Formula  Symmetry  measured  Method  Average volume per atom [Å³/atom]
hexagonal Ti  P6/mmm, No. 191  Ti (P63/mmc): volume 17.66 Å³/atom (diffraction)  DFT-PBEsol  16.4
cubic CaTl$_{3}$  Pm$\bar{3}$m, No. 221  volume 27.54 Å³/atom (diffraction)  PET-OMat-S (machine-learned potential)  29.2
monoclinic In$_{3}$Se$_{2}$  C2/m, No. 12  -  MACE-MPA-0 (machine-learned potential)  28.1
monoclinic ordered HfTe$_{0.5}$Se$_{2.5}$  Pm, No. 6  -  HSE06+D3(BJ)  23.2
In2Ag2Au2BiSb  Amm2  -  DFT (r2SCAN)  22.6
Y2Zr2BiSb  Cmcm  -  DFT-PBEsol  25.0
tetragonal Hg$_{2}$GeSiP$_{4}$  I$\bar{4}$, No. 82  -  DFT-PBEsol  21.5
Pt3TiTeSe7  Cm  -  optB88-vdW  23.4
monoclinic ordered Ga$_{0.75}$Al$_{0.25}$N  Cm, No. 8  -  DFT-PBEsol  11.1
monoclinic TaNbO$_{5}$  Cm, No. 8  -  hybrid DFT (HSE06)  17.8
monoclinic CsAgS$_{3}$  C2/c, No. 15  -  DFT (r2SCAN)  28.6
triclinic Ca$_{10}$N$_{4}$SeS$_{3}$  P1, No. 1  -  vdW-DF3-opt2  20.6